Crystal & Symmetry & Case & Functional & Volume [Å³ per atom] & lab value \\
\hline
lead vanadium oxide (PbV2O6) & P-31m & - & SOGGA & 12.4 & - \\
Mg3HgZn2S2Se4 & P1 & - & LDA & 23.7 & - \\
Ag7Sn intermetallic & Fm-3m & - & rVV10 & 18.9 & - \\
strontium lutetium oxide (Sr3Lu4O9) & R3 & - & MACE-MPA-0 (machine-learned potential) & 15.5 & - \\
Mg2Pb3Se3Te3Zn & P31m & - & PBEsol & 30.1 & - \\
titanium niobium aluminum carbide (Ti3Nb3Al2C4) & P3m1 & - & GAM & 12.7 & - \\
Zr4SnPN2 & P-6m2 & - & AM05 & 15.8 & - \\
BaAg2Sn3 & P6/mmm & - & r²SCAN+D3(BJ)-ATM & 26.6 & - \\
Ag3ZrF7 & Cm & - & PBEsol & 14.6 & - \\
Pt6SiGe3 & C2/m & +1.6% uniaxial strain along [100] & vdW-DF2 & 18.2 & - \\
Al2Ga2S7Sr2Te & Cm & -2.4% uniaxial deformation along [100] & PBEsol & 23.6 & - \\
Ti5Pt3 intermetallic & P-4m2 & - & r2SCAN & 15.6 & - \\
AlAs3In3P & R3m & - & PET-MAD-S 1.6 (machine-learned potential) & 26.3 & - \\
TaNbPt2Pd8 & C2/m & +1.5% uniaxial strain along [100] & r2SCAN & 15.3 & - \\
Ge3SiTi4Zr4 & I4mm & - & LDA & 17.2 & - \\
ordered In0.5Al0.5N & R-3m & under biaxial strain of -0.8% in the (11-20) plane & LDA & 10.2 & - \\
CdHg2In3S3Sb3 & Cm & - & r2SCAN & 30.8 & - \\
CdS2SeZn2 & Imm2 & - & PBEsol & 21.9 & - \\
V3Ge & P4/mmm & - & r²SCAN+SOC & 13.3 & V3Ge (Pm-3n): volume = 13.55 Å³/atom (diffraction) \\
AsCs2F6K & Fm-3m & - & HSE06 & 20.2 & - \\
PdCu2 & I4/mmm & - & r²SCAN+rVV10 & 12.5 & - \\
AlInSbBi & Pmm2 & - & PET-MAD-S 1.6 (machine-learned potential) & 33.6 & - \\
Cs2I4Se & I4/mmm & under biaxial strain of +2.4% in the (001) plane & HSE06 & 55.7 & - \\
tetragonal BaO3Pb & - & - & r²SCAN50 & 14.8 & BaO3Pb (C2/m): volume = 15.47 Å³/atom (diffraction) \\